molybdenum diboride [Pmmn] | TM | volume 9.4 Å^3/atom [lab value: MoB2 (P6/mmm): volume = 8.27 Å³/atom (diffraction)]
tungsten monoboride [P2₁/m] | HISS | calculated VBM–CBM gap 0.00 eV [lab value: WB (Cmcm): band gap = 0 eV (a metal, no gap)]
BaGeAs₂O₈ [C2/m] | QSGW | calculated VBM–CBM gap 7.25 eV
GaAl3As4 [P-43m], +3% biaxial strain in the (001) plane | GFN1-xTB (tight binding) | volume 22.7 Å^3/atom
Ca₂N₂F [C2/c], -1% biaxial strain in the (001) plane | HSE06 | volume 14.6 Å^3/atom
Ti₂VSn [Ama2] | r2SCAN+SOC | volume 16.9 Å^3/atom
RbClF2 [R-3m], on the lattice of KClF2 | r2SCAN (remark: without LO-TO splitting) | maximum zone-center phonon frequency (no LO-TO splitting) 481 cm-1
ordered Cd₀.₅Mg₀.₅S₀.₅Se₀.₅ [R3m], +0.75% biaxial strain in the (0001) plane | PBEsol | volume 25.5 Å^3/atom